Computed values

compound & symmetry & system & method & remark & result & measured \\
\hline
Zn$_2$AgAuNa$_2$ & No. 187 & - & SevenNet-l3i5 (machine-learned potential) & doubtful: it relaxed to a cell whose proportions differ from the given one's by over 8% & formation enthalpy -0.13 eV per atom & - \\
TiS2 & P-3m1 & +3% biaxial strain in the (0001) plane, other dimensions held & PBE+D3(BJ) & - & strain energy 15.01 meV/atom; direction-averaged in-plane stress σ$_{ip}$ (positive for tension) 4.802 GPa & - \\
TiZrPb$_2$O$_6$ & No. 99 & +1.6% biaxial strain in the (001) plane & DFT (PBEsol) & - & strain energy 3.951 meV/atom; direction-averaged in-plane stress σ$_{ip}$ (positive for tension) 3.038 GPa & - \\
MnCdO$_3$ & No. 140 & - & PET-OMat-S (machine-learned potential) & - & average volume per atom 10.9 Å³/atom & - \\
MgSe & R3m & - & PET-OMat-S (machine-learned potential) & - & relative total energy (P63mc phase taken as zero) -0.88 meV/atom & - \\
WTaCN & No. 160 & - & SevenNet-0 (machine-learned potential) & - & average volume per atom 11.0 Å³/atom & - \\
W$_2$SSe$_3$ & No. 164 & at 1 GPa & PBE+D3(BJ) & - & average volume per atom 18.8 Å³/atom & - \\
InScO$_3$ & No. 161 & - & DFT (r2SCAN) & - & electron band mass 0.40 m0 & - \\
GaInPAs & No. 160 & -2% biaxial strain in the (0001) plane & DFT (PBE) & doubtful: the gap is so narrow that the bands may be inverted & reciprocal of the direction-averaged inverse hole effective mass 0.053 m0 & - \\
GaAs & R-3m & - & DFT (LDA) & doubtful: the gap is so narrow that the bands may be crossed or inverted & calculated lowest direct band-gap energy E$_{dir}$ 0.455 eV & GaAs (sphalerite, F-43m): band gap 1.43 eV (at Γ) \\
Nd$_{2}$NiO$_{4}$ & I4/mmm & - & DFT (PBE) & - & spin polarisation near the Fermi level 87.81 %; maximum local spin moment 2.739 μB & Nd2NiO4 (low-temperature tetragonal (LTT) Ruddlesden-Popper, P42/ncm): ordered moment 3.2 μB (powder, for Nd, 1.5 K, earlier experiment) \\
6H-ZnS & P63mc & -4.5% uniaxial strain along [0001] & PET-OMAD-S (machine-learned potential) & - & strain energy 14.97 meV/atom; uniaxial stress (tension positive) -5.416 GPa & - \\
Al$_2$YLaO$_6$ & No. 155 & -0.8% biaxial strain in the (0001) plane & HSE06@PBE & - & calculated lowest direct band-gap energy E$_{dir}$ 6.701 eV & - \\
ScGe2SbTe5 & P3m1 & -3% biaxial strain in the (0001) plane & vdW-DF-cx & - & calculated energy gap 0.22 eV & - \\
MnFe4 & R-3m & - & DFT (PBE) & doubtful & average volume per atom 10.5 Å³/atom & - \\
WS$_2$ & No. 194 & -1.2% biaxial strain in the (0001) plane & DFT (LDA) & without LO-TO splitting & top zone-centre optical mode 449 cm^-1 & unstrained WS2 (P63/mmc): highest zone-centre phonon 438.3 cm⁻¹ (powder, 300 K, infrared reflectance) \\